half-Heusler NbRuSb (space group F$\bar{4}$3m), -1.2% equibiaxial strain in (001) | HSE06 hybrid DFT | calculated band gap: 1.0 eV
Sr$_{2}$Ca$_{2}$SiGeO$_{8}$ (space group C2) | HISS | calculated band gap: 6.5 eV
YAl$_{3}$N$_{4}$ (space group I$\bar{4}$2m), in the YGa$_{3}$N$_{4}$ lattice | HSE06 hybrid DFT | calculated band gap: 3.6 eV
ordered AlP$_{0.5}$As$_{0.5}$ (space group R3m), +1.5% equibiaxial strain in (0001) | RS-DDH | calculated band gap: 2.1 eV
HfSiC2 (space group Pmn21) | HSEsol | calculated band gap: 0.0 eV
SrMg2S3 (space group P-3m1) | HSE06 hybrid DFT | calculated band gap: 3.5 eV
zinc-blende BeSe, -1.6% equibiaxial strain in (110) | HSE06 hybrid DFT | calculated band gap: 3.3 eV; vs observed: unstrained BeSe (F-43m): band gap 4.0 eV
Be$_{3}$ZnS$_{2}$Se$_{2}$ (space group R3m) | HSE06 hybrid DFT | calculated band gap: 2.7 eV
ZrTiZn (space group I4mm), in the ZrTiAg lattice | HSE06 hybrid DFT | calculated band gap: 0.0 eV
WMoPt2 (space group P4/mmm), on the lattice of WMoRh2 | DFT-LDA | calculated band gap: 0.0 eV
Si (space group C2/m) | HSE12s | calculated band gap: 0.8 eV; vs observed: Si (diamond cubic, Fd-3m): band gap 1.12 eV (300 K, absorptance spectroscopy with Tauc analysis)
Au2InGaO4 (space group P-6m2) | r2SCAN+D3(BJ) (remark: doubtful: the gap is so narrow that the bands may be crossed or inverted) | calculated band gap: 0.1 eV
AuNiO$_{2}$ (space group P6$_{3}$/mmc), in the AuRhO$_{2}$ lattice | HSE06 hybrid DFT | calculated band gap: 0.0 eV
CuCd2AlS4 (space group I-4) | HSE06 hybrid DFT | calculated band gap: 2.2 eV
TiIrNiGe (space group I$\bar{4}$m2) | r2SCAN meta-GGA | calculated band gap: 0.0 eV
Ag$_{2}$HgSnS$_{2}$TeSe (space group P1) | TPSSh | calculated band gap: 0.4 eV
Al$_{3}$PAs$_{2}$ (space group I$\bar{4}$m2) | GW (G0W0@HSE06) | calculated band gap: 2.4 eV
ordered HfTe$_{0.5}$Se$_{2.5}$ (space group Pm) | r2SCAN+D3(BJ) | calculated band gap: 0.0 eV
Mo$_{3}$B$_{4}$ (space group Immm) | LAK | calculated band gap: 0.0 eV
Cu2ZnGeS3Te (space group Cm, No. 8), shear strain of +3% between the [001] and [010] directions | HSE06 hybrid DFT | calculated band gap: 1.2 eV
Li$_{4}$CdN$_{2}$ (space group R$\bar{3}$m) | DFT-LDA | calculated band gap: 0.5 eV
Ta3Al2Si4 (space group C2), on the lattice of Mo3Al2Si4 | TM | calculated band gap: 0.0 eV
Ir2RhAl3 (space group Cmmm), +2% biaxial strain in the (001) plane, other dimensions held | HSE06 hybrid DFT | calculated band gap: 0.0 eV
TiAgAl$_{2}$ (space group P$\bar{6}$m2) | DFT-LDA | calculated band gap: 0.0 eV